DFT results

Compound  Symmetry  System  Functional  Result  experimental value
rucklidgeite (PbBi2Te4)  -  -  r2SCAN+rVV10  lowest optical phonon frequency 29 1/cm; highest zone-centre phonon wavenumber with the longitudinal-optical (LO) correction 143 1/cm  -
NbAl5  P6_322, hexagonal  -  r2SCAN  shear modulus 53 GPa; elastic modulus (E) 139 GPa  -
Ca3Sc2Si3O12  Ia-3d  -  r2SCAN  calculated smallest direct band-gap energy Eg,dir 4.77 eV  -
ordered Ga0.25Al0.75N  P3m1, trigonal  -  HSE06  calculated smallest direct band-gap energy Eg,dir 4.74 eV; calculated band gap with SOC 4.73 eV; ρ 4.04 g/cm3; E_hull (compound itself excluded from the hull) 6 meV per atom  Ga0.25Al0.75N (alloy, P63mc): band gap = 5.2 eV (film, doped, 295 K, photoluminescence)
ZrCd2  I4/mmm, tetragonal  -  PBEsol  magnetic moment 0.0 μB/atom  -
3R-CuGaO2  -  temperature: 300  r2SCAN  lattice thermal conductivity along the most conductive direction at 300 K (BTE, r2SCAN) 41.99 W m-1 K-1; average lattice thermal conductivity κL at 300 K without isotope scattering (Boltzmann transport equation, r2SCAN) 30.07 W m-1 K-1; four-phonon scattering fraction for heat-carrying modes at 300 K from the Boltzmann transport equation with r2SCAN 15.2 %; κ-weighted median phonon MFP (r2SCAN, BTE, 300 K) 122.4 nm; lattice thermal conductivity κa at 300 K from r2SCAN BTE calculations 23.28 W m-1 K-1; component of the lattice thermal conductivity tensor along b at 300 K (DFT-r2SCAN, BTE) 23.28 W m-1 K-1  -
InCl  Cmcm, orthorhombic  -  r2SCAN  formation enthalpy -1.0 eV/atom  InCl (P213): formation enthalpy = -186 kJ/mol, or -0.964 eV/atom (298 K)
Mg6NbO8  P2/c, monoclinic  -  r2SCAN  atomic volume 10 Å³/atom  -